Simulation summary

| Crystal | Space group | Case | lab value | Theory | Calculated band gap [eV] |
|---|---|---|---|---|---|
| InAl5SbAs5 | P3m1 | 4 GPa | - | TASK | 1.6 |
| demicheleite-(Cl) (BiSCl) | - | - | band gap 1.9 eV (powder) | r2SCAN+D4 | 2.2 |
| Pd2PtNi3 | R-3m | - | - | DFT (LDA) | 0.0 |
| Sc2Al3InN6 | P1 | - | - | DFT-HSE06 | 4.1 |